First-principles data

According to MS1, Cd2SSe (space group R3m) has a volume of 27.4 Å³/atom.

At the r2SCAN level, LiBeP (space group R-3m, #166) shows a volume of 13.3 Å³/atom. In experiments on LiBeP (P4/nmm), the volume is 13.15 Å³/atom (diffraction).

At the HSE06 level, SrTiF5 (space group C2/c, #15) (1.5 GPa) shows a volume of 16.3 Å³/atom.

At the HSE06 level, LaYO4 (space group Cm) shows a volume of 14.1 Å³/atom.

At the LDA level, CdRhNiPb (space group F-43m, #216) shows a volume of 15.8 Å³/atom.

According to r2SCAN+rVV10, In2AlGaB2P6 (space group P1, #1) has a volume of 18.5 Å³/atom.

According to r2SCAN, ScMgAl (space group Imma, #74) has a volume of 20.3 Å³/atom.

At the HSE12s level, MgZnRh2N2 (space group P4/mmm, #123) shows a volume of 11.8 Å³/atom.

At the HSE06 level, MgTlO6I (space group P312, #149) (4 GPa) shows a volume of 11.7 Å³/atom.

At the GFN1-xTB (tight binding) level, B7P2As3Sb2 (space group R3m, #160) shows a volume of 13.7 Å³/atom.

According to r2SCAN, ordered Ga0.5Al0.5P (space group P-4m2, #115) ((110) plane strained biaxially by -1.6%) has a volume of 20.0 Å³/atom.

At the MACE-MPA-0 (machine-learned potential) level, HfSnO4 (space group I41/amd, #141) shows a volume of 13.4 Å³/atom.

At the LDA level, LiYPdSn (space group F-43m, #216) shows a volume of 17.8 Å³/atom.

According to PET-OMAD-S (machine-learned potential), Zn2CdHgS3Se (space group Pm, #6) ((001) plane strained biaxially by +2.4%) has a volume of 23.2 Å³/atom.

According to r2SCAN+SOC, WSi (space group P4/nmm, #129) has a volume of 14.0 Å³/atom.

At the HSE12 level, LaCuTe (space group P-6m2, #187) shows a volume of 24.5 Å³/atom.